{"compound": "tetragonal Ti2BiAlO6 (titanium bismuth aluminum oxide)", "space_group": "#123", "system": "at 10 GPa", "method": "r2SCAN", "lattice parameter along the a axis [Å]": 3.840, "unit-cell edge length c [Å]": 7.700, "density ρ [g/cm^3]": 6.254, "average nearest-neighbor distance [Å]": 2.067, "d_min(Ti–first shell) [Å]": 1.890, "maximum distance from Ti to its first-shell neighbors [Å]": 1.960}
{"compound": "zircon-type ScPO4", "space_group": "I41/amd", "system": "+1.5% uniaxial strain along [110]", "method": "PBEsol", "lattice parameter along the a axis [Å]": 6.607, "unit-cell edge length c [Å]": 5.776, "density ρ [g/cm^3]": 3.687, "average nearest-neighbor distance [Å]": 1.648, "d_min(O–first shell) [Å]": 1.546, "maximum distance from O to its first-shell neighbors [Å]": 1.546, "measured": "unstrained ScPO4 (I41/amd): a = 6.574, c = 5.791 Å (diffraction); unstrained ScPO4 (tetragonal, I41/amd): density = 3.7 g/cm³"}
{"compound": "hexagonal ordered Ta0.4Nb0.6N", "space_group": "#187", "system": "+2.4% biaxial strain in the (0001) plane", "method": "PBEsol", "lattice parameter along the a axis [Å]": 3.001, "unit-cell edge length c [Å]": 14.20, "density ρ [g/cm^3]": 10.66, "average nearest-neighbor distance [Å]": 2.237, "d_min(Ta–first shell) [Å]": 2.234, "maximum distance from Ta to its first-shell neighbors [Å]": 2.243}
{"compound": "orthorhombic ordered In0.8Ga0.2Sb0.6P0.4", "space_group": "#44", "method": "PBEsol", "lattice parameter along the a axis [Å]": 4.371, "lattice parameter b [Å]": 21.74, "unit-cell edge length c [Å]": 6.147, "density ρ [g/cm^3]": 5.436, "average nearest-neighbor distance [Å]": 2.563}
{"compound": "tetragonal Bi1 Ga1 Ge1 Se4", "space_group": "#119", "method": "PBE", "lattice parameter along the a axis [Å]": 5.719, "unit-cell edge length c [Å]": 10.89, "density ρ [g/cm^3]": 6.220, "average nearest-neighbor distance [Å]": 2.740, "d_min(Ga–first shell) [Å]": 2.575, "maximum distance from Ga to its first-shell neighbors [Å]": 2.863}
{"compound": "hexagonal B1 Ga1 Sb1 Ti6", "space_group": "#174", "system": "at 8 GPa", "method": "PBE", "lattice parameter along the a axis [Å]": 6.883, "unit-cell edge length c [Å]": 3.339, "density ρ [g/cm^3]": 5.932, "average nearest-neighbor distance [Å]": 2.507, "d_min(Sb–first shell) [Å]": 2.746, "maximum distance from Sb to its first-shell neighbors [Å]": 2.755}
{"compound": "WMoTe4", "space_group": "P-3m1", "system": "-0.8% biaxial strain in the (0001) plane", "method": "rev-vdW-DF2", "lattice parameter along the a axis [Å]": 3.507, "unit-cell edge length c [Å]": 28.29, "density ρ [g/cm^3]": 8.712, "average nearest-neighbor distance [Å]": 2.729, "d_min(W–first shell) [Å]": 2.732, "maximum distance from W to its first-shell neighbors [Å]": 2.732}
{"compound": "Al2B2N3P", "space_group": "Pmm2", "method": "rev-vdW-DF2", "lattice parameter along the a axis [Å]": 3.014, "lattice parameter b [Å]": 6.225, "unit-cell edge length c [Å]": 5.348, "density ρ [g/cm^3]": 2.459, "average nearest-neighbor distance [Å]": 1.600}
{"compound": "monoclinic Nb1 Pt3 S6 Se2", "space_group": "#10", "system": "at 8 GPa", "method": "PBE+D3(BJ)", "lattice parameter along the a axis [Å]": 4.832, "lattice parameter b [Å]": 3.494, "unit-cell edge length c [Å]": 11.82, "density ρ [g/cm^3]": 8.562, "average nearest-neighbor distance [Å]": 2.405, "d_min(Pt–first shell) [Å]": 2.360}
{"compound": "orthorhombic TiPtSi4 (titanium platinum silicide)", "space_group": "#22", "system": "at 20 GPa", "method": "PBEsol", "lattice parameter along the a axis [Å]": 4.542, "lattice parameter b [Å]": 7.612, "unit-cell edge length c [Å]": 8.822, "density ρ [g/cm^3]": 7.738, "average nearest-neighbor distance [Å]": 2.513, "avg. NN distance at the Pt site (10 neighbors) [Å]": 2.576}
{"compound": "orthorhombic C3 Ge2 Si3", "space_group": "#35", "system": "-1.5% biaxial strain in the (001) plane", "method": "PBE", "lattice parameter along the a axis [Å]": 6.593, "lattice parameter b [Å]": 6.701, "unit-cell edge length c [Å]": 4.819, "density ρ [g/cm^3]": 4.142, "average nearest-neighbor distance [Å]": 2.007, "d_min(C–first shell) [Å]": 1.948}
{"compound": "orthorhombic intermetallic TaNb2Ru9", "space_group": "#65", "system": "+0.8% biaxial strain in the (100) plane", "method": "r2SCAN", "lattice parameter along the a axis [Å]": 5.448, "lattice parameter b [Å]": 16.57, "unit-cell edge length c [Å]": 3.908, "density ρ [g/cm^3]": 12.01, "average nearest-neighbor distance [Å]": 2.722, "d_min(Nb–first shell) [Å]": 2.724}